Simulation summary

PBE predicts that the sodium manganese zinc antimonide Na2MnZnSb2 (P-4m2, #115) (+2% biaxial strain in the (001) plane) has a magnetic moment per atom of 0.00 Bohr magnetons per atom.

LAK predicts that SnSi2Ge3 (Cm, #8) (Cm order) has a me* of 0.08 m₀.

PBE gives the titanium tantalum vanadium nitride Ti3Ta2VN6 (Amm2, #38) a formation energy from the elements of -1.31 eV atom⁻¹.

PBEsol gives ordered Mg0.25Cd0.5Hg0.25Te (Pm, #6) (-2.25% uniaxial strain along [010], other dimensions held) a me* of 0.06 m₀.

PBE predicts that NaGaSi2O6 (C2/c) (+0.75% uniaxial strain along [100]) has a volume per atom of 11.0 Å³ per atom. When unstrained NaGaSi2O6 (C2/c) is measured, the volume is 10.40 Å³/atom (110 K, diffraction).

MACE-MPA-0 (machine-learned potential) gives Sr2IrO2S2 (I4/mmm, #139) a formation energy from the elements of -1.56 eV atom⁻¹.

PBE gives Sr2FeO3F (P4/nmm) (+0.5% biaxial strain in the (001) plane) a volume per atom of 14.4 Å³ per atom. In the lab, unstrained Sr2FeO3F (P4/nmm) shows a volume of 14.05 Å³/atom (293 K, diffraction).

PBEsol predicts that the Ti-Ni-Zn compound Ti2NiZn (P4/mmm, #123) has a volume per atom of 14.0 Å³ per atom.

HSE06@PBE gives the potassium platinum carbide K2PtC2 (P-3m1, #164) a calculated VBM–CBM gap of 1.70 eV.

PBEsol gives the barium titanium oxide BaTiO3 (Amm2, #38) (+1.2% biaxial strain in the (001) plane) a volume per atom of 13.1 Å³ per atom. As measured, unstrained BaTiO3 (Amm2) has a volume of 12.85 Å³/atom (diffraction).

HSE06@PBE gives a sheet of GeBiSbSe4 (remark: doubtful) a conduction band minimum below the vacuum level of 5.32 eV.

r2SCAN predicts that the K-Zn-Ga compound KZn2Ga (F-43m, #216) has a volume per atom of 21.1 Å³ per atom.

EAM (force field) gives L12 Ni3Fe (Pm-3m, #221) (remark: without LO-TO splitting) a top zone-centre optical mode of 311 cm-1.

WC predicts that NbNi9Zn2 (P4/mmm) has a magnetic moment per atom of 0.15 Bohr magnetons per atom.

SCAN gives the titanium hafnium niobium oxide TiHf2NbO8 (Pmmm, #47) (-2.4% biaxial strain in the (100) plane) a max. atomic spin moment ms of 0.426 μ_B.

PBEsol gives the magnesium silver telluride Mg3Ag2Te4 (P-43m, #215) a me* of 0.09 m₀.

PBE predicts that ordered LiTa0.5Nb0.5S3 (Pmc21, #26) has a crystal density of 3.804 g/cm3, an average nearest-neighbor distance of 2.413 Å, an a of 3.467 Å, a unit-cell edge length b of 15.40 Å, a cell parameter along the c axis of 7.851 Å and an average nearest-neighbor distance at the 4-coordinate Li site of 2.615 Å.

LDA (VWN) gives the Mn-Ni-Pd compound Mn2NiPd (P4/mmm, #123) a magnetic moment per atom of 0.00 Bohr magnetons per atom.

PBE predicts that the Pd-Au compound PdAu (R-3m, #166) (-1.2% uniaxial strain along [1-100]) has a mean magnitude of the group velocity on the Fermi surface of 4.988 10⁵ m/s, an elastic strain energy of 0.680 meV atom⁻¹ and a σ_uniaxial (tensile > 0) of -1.196 GPa.

rigid-ion Morse (force field) predicts that beta-quartz GeO2 (at 9 GPa) (remark: doubtful: it relaxed to a cell whose proportions differ from the given one's by over 8%) has a volume per atom of 15.9 Å³ per atom. Experiment gives GeO2 (P42/mnm) at ambient pressure a volume of 9.26 Å³/atom (diffraction).

revPBE+D3(BJ) predicts that ordered AlP0.5Sb0.5 (R-3m, #166) has a formation energy from the elements of -0.17 eV atom⁻¹.

MACE-MPA-0 (machine-learned potential) gives Hf2ZrGeSe8 (R3m) a formation energy from the elements of -0.80 eV atom⁻¹.

PBE+D3(BJ) predicts that the gold scandium chloride AuScCl4 (C2/m, #12) (on the lattice of AuInCl4) has an average nearest-neighbor distance of 2.527 Å and an average nearest-neighbor distance at the 6-coordinate Sc site of 2.514 Å.

r2SCAN gives the lithium titanium tungsten oxide Li2TiWO6 (R3, #146) (-2.25% uniaxial strain along [0001]) a calculated VBM–CBM gap of 3.26 eV.